DFT results

Crystal, Symmetry, Functional, Result, experimental value
tetragonal ordered In0.5Ga0.5, "I-4m2, tetragonal", PBE, density 6.376 g/cm³; mean distance to the nearest neighbour 2.921 Å; lattice constant a 5.645 Å; lattice constant c 3.017 Å; mean distance from the In site to its 6 nearest neighbours 2.953 Å, -
tetragonal PbZrO3, "P4mm, tetragonal", PBEsol, volume 14.4 Å³/atom, "PbZrO3 (Pbam): volume = 14.25 Å³/atom (300 K, diffraction)"
tetragonal RuAl2, "I4/mmm, tetragonal", r2SCAN+rVV10, bulk modulus 187 GPa, -
CsCl-type RuSi, "Pm-3m, cubic", PET-OMat-S (machine-learned potential), energy relative to the P213 structure 0.22 meV/atom, -